Simulation summary

Ca2MgS3 [P-3m1, No. 164]; r2SCAN; hole mass (harmonic mean over directions): 0.556 m_e; shear modulus (Hill average): 43.50 GPa; Young's modulus (Hill average): 107.2 GPa; elastic constant C11: 120.5 GPa; elastic constant C12: 39.65 GPa
PdS3Si [C2/m, No. 12]; TASK; mean electron effective mass: 0.70 m_e
Mo2Te6Ti [R-3, No. 148]; r2SCAN (remark: doubtful: a missing or small moment may come from starting with too little spin, or none); density of states within about 0.4 eV of the Fermi level: 0.500 states/eV per atom
BrF2Na [P63/mmc, No. 194], -1.5% uniaxial strain along [0001]; rSCAN; energy relative to the unstrained cell: 0.881 meV/atom; uniaxial stress, positive in tension: -0.820 GPa
MoCuAl [P4/nmm]; PBEsol; volume: 13.8 Å³/atom
AlAs2Ga4N3 [P1, No. 1]; r2SCAN; calculated band gap: 1.26 eV
K2PtSe2 [Immm, No. 71], +2.25% shear strain between [100] and [010]; PBEsol (remark: without LO-TO splitting); highest zone-center phonon frequency: 221 cm-1
IrNiPtTa [I-4m2, No. 119]; PET-OMat-S (machine-learned potential); bulk modulus: 259 GPa
Co3NiSi8 [Pm-3m, No. 221], +3% biaxial strain in the (110) plane; PBEsol; electron-phonon coupling constant λ: 0.353; electrons' mean free path at 300 K: 11.50 nm
Ag2Au2SbSn [R3m, No. 160]; r2SCAN+SOC; volume: 22.6 Å³/atom
LiNa2Sb [F-43m, No. 216]; MACE-MPA-0+D3(BJ) (machine-learned potential); volume: 21.6 Å³/atom
CaGe2Ru2Sr [P4mm, No. 99]; r2SCAN (remark: doubtful); phonon-limited resistivity at 300 K: 62.8 μΩ cm
AgAuInY [F-43m, No. 216]; PET-OMAD-S (machine-learned potential); bulk modulus: 91 GPa
Al2MgS3Se [Cm, No. 8]; PBEsol (remark: doubtful); hole mass (harmonic mean over directions): 0.892 m_e
B2CLuNi2 [I4/mmm, No. 139], +0.5% uniaxial strain along [001]; PET-MAD-S 1.6 (machine-learned potential); volume: 10.4 Å³/atom
MnPtTe4 [P2/m, No. 10]; rVV10 (remark: not the ground state); density of states within about 0.2 eV of the Fermi level: 0.557 states/eV per atom; spin polarisation near the Fermi level: -13.67 %; largest spin moment on one atom: 3.101 μB
BeBr3Cs [Cmc21, No. 36]; LDA (remark: doubtful: it relaxed to a cell whose proportions differ from the given one's by over 8%); volume: 28.7 Å³/atom
CaH6Zr [Fm-3m, No. 225]; DD-r2SCANH; calculated band gap: 5.05 eV
O4SnZr [I-4m2, No. 119], +2.4% biaxial strain in the (001) plane; TM; energy relative to the unstrained cell: 10.87 meV/atom; mean in-plane stress, positive in tension: 5.305 GPa
ScZrIn [I4mm]; PBEsol; formation energy: -0.32 eV/atom
Cu3Ni [I4/mmm, No. 139]; PBEsol; formation energy: 0.01 eV/atom
CaGeO6Se [P312, No. 149]; LDA; elastic constant C33: 152.0 GPa; elastic constant C44: 56.99 GPa; Poisson's ratio (Hill average): 0.273; longitudinal speed of sound in a polycrystal: 6.897 km/s; transverse speed of sound in a polycrystal: 3.853 km/s; elastic Debye temperature: 568.3 K
AsInNSb [R3m, No. 160], on the lattice of InGaNAs; HSE12s; calculated band gap: 0.00 eV
Pb2CdSnSe4 [R3m], +0.8% uniaxial strain along [0001]; HSE06; lattice constant a: 4.248 Å; lattice constant c: 41.87 Å; density: 7.320 g/cm³; mean distance to the nearest neighbour: 2.974 Å; shortest distance from Sn to its first shell of neighbours: 2.995 Å; longest distance from Sn to its first shell of neighbours: 3.026 Å
Ca2MoO5 [C2, No. 5], at 3 GPa; r2SCAN; volume: 14.5 Å³/atom
BeO [P42/mnm], +2% biaxial strain in the (110) plane; r2SCAN; calculated smallest direct gap: 7.711 eV; vs observed: unstrained BeO (P63mc): band gap = 10.6 eV
MgO3Si ilmenite; vdW-DF2; volume: 9.3 Å³/atom; vs observed: volume = 8.75 Å³/atom (diffraction)
Nb3O10V [Pm, No. 6]; r2SCAN+D3(BJ); mean distance from V to its 5 nearest neighbours: 1.849 Å; mean distance from Nb to its 5 nearest neighbours: 1.961 Å
In5P2As3 [C2]; r2SCAN; lowest optical phonon at the zone centre (negative if imaginary): 65.32 cm⁻¹
BaCaO6Pt2 [Amm2, No. 38]; SevenNet-l3i5 (machine-learned potential); formation energy: -1.45 eV/atom
AsSbSnSr2 [P21/m, No. 11]; rev-vdW-DF2 (remark: doubtful: it includes the strain energy of another functional's geometry); formation energy: -0.79 eV/atom
chalcopyrite AgGaTe2, -2.25% uniaxial strain along [110]; HSE06; lowest optical phonon at the zone centre (negative if imaginary): 32.74 cm⁻¹